When tetragonal strontium carbide (#139) (-1% [110] uniaxial strain) is calculated with CHGNet 0.3.0 (machine-learned potential), the cell volume per atom is 19.1 A^3/atom. When unstrained SrC2 (I4/mmm) is measured, the volume is 19.09 Å³/atom (diffraction).
We ran DFT-r2SCAN on GaBP2 (#156) (remark: without LO-TO splitting) and found that its highest Γ-point phonon frequency is 713 cm-1.
When SrMgGe (strontium magnesium germanide) (#187) is calculated with PET-OMat-S (machine-learned potential), the cell volume per atom is 28.5 A^3/atom.
When VZr2N3 (vanadium zirconium nitride) (#139) is calculated with DFT-PBEsol (remark: not the ground state), the cell volume per atom is 10.9 A^3/atom.